Computed values

Formula, Space group, Functional, Remark, Magnetization M [μB per atom], expt.
Mg2SbN3, Cc, hybrid DFT (HSE06), -, 0.00, -
Na2TiF6, P-31c, DFT (r2SCAN), -, 0.00, -
Ru4Os2Cu3, P-3m1, DFT (PBE), -, 0.00, -
Nb4WN3H2, P-6m2, DFT (r2SCAN), -, 0.08, -
La2Cu2Br, R-3m, DFT (PBE), -, 0.00, -
K2NiF5, P4/mmm, DFT (r2SCAN), the magnetic order is undecided, 0.00, -
SnS, I41md, DFT (PBE), -, 0.00, -
Gd6PdAl3, Immm, DFT (r2SCAN), -, 4.83, -
BaInAlSe4, I222, r2SCAN+rVV10, -, 0.00, -
K15Pb2, I4/mmm, DFT (r2SCAN), -, 0.00, -
SrMg2As2, I4/mmm, DFT (PBE), -, 0.00, -
BaAl2Se2S2, Cccm, hybrid DFT (HSE06), -, 0.00, -
AgVP2S6, P2/c, DFT (r2SCAN), -, 0.00, -
ThNCl, P4/nmm, r2SCAN+rVV10, -, 0.00, -
RuReO4, C2/m, DFT (r2SCAN), -, 0.12, -
KBOS, Ima2, r2SCAN+rVV10, -, 0.00, -
CrF3, P6/mmm, r2SCAN+U, -, 0.00, -
YRuO3, Cmcm, DFT (r2SCAN), -, 0.00, -
Th2Si, I4/mcm, DFT (r2SCAN), -, 0.00, -
LiNdS2, I41/amd, DFT (r2SCAN), 4f moments left out, 0.00, -
fluorite TiO2, -, DFT (PBE), -, 0.00, -
MnI2, Pna21, r2SCAN+U+rVV10, -, 0.00, -
Be2(CO3)F2, P321, r2SCAN+rVV10, -, 0.00, -
cryolite-type K3YF6, P21/c, DFT (r2SCAN), -, 0.00, -
Ba3CuCoVO8, Cm, r2SCAN+U, -, 0.21, -
Pb2MnO2(AsO4), P21/m, r2SCAN+rVV10, -, 0.00, -
rock salt CsCl, Fm-3m, DFT (PBE), -, 0.00, -
LaRhZn2, Cmcm, DFT (PBE), -, 0.00, -
LuY2Pt2, P4/mbm, DFT (r2SCAN), -, 0.00, -
La5Sb3, P63/mcm, r2SCAN+rVV10, the magnetic order is undecided, 0.21, -
LaCo3B2, Cmcm, DFT (r2SCAN), -, 0.38, -
Fe2AlB2 MAB phase, -, DFT (PBE), -, 0.53, "saturation moment per atom = 0.5 μB (orthorhombic AlFe2B2 type, powder, SQUID magnetometry)"